Computed values

According to PBE, YAlPAs (#160) (remark: doubtful) has a harmonic average of the effective mass of holes over crystal directions of 1.425 m_e.
At the PBEsol level, hafnium titanate (#4) (under uniaxial strain of +0.5% in the [100] direction) shows a computed min. direct gap of 2.516 eV.
According to PET-OMAD-S (machine-learned potential), YInN2 (#129) (keeping the ScInN2 lattice) has a compression modulus of 275 GPa.
According to PBE+D3(BJ), BaCd2Sb2 (#164) has an average volume per atom of 32.1 Å³/atom.
At the PBE level, Ge3Si3N8 (P-6) shows a lattice constant a of 7.890 Å, a c-axis length of 3.017 Å, a ρ_calc of 4.229 g/cm3 and an average nearest-neighbor distance of 1.776 Å.
According to GW (G₀W₀@PBE), CsPbCl2Br perovskite (#123) (ε_biax = +2.4% in the (100) plane) has a computed VBM–CBM gap of 3.15 eV. Experimentally, unstrained CsPbCl2Br (alloy, Pnma) has a band gap of 2.88 eV.
At the PBE0 level, tungsten disulphide (#194) (keeping the WSe2 lattice) shows a computed VBM–CBM gap of 1.83 eV. Experimentally, unstrained WS2 (P63/mmc) has a band gap of 1.4 eV (indirect, bulk).
According to HSE06, Cd7S5Se2 (#119) has a computed VBM–CBM gap of 1.93 eV.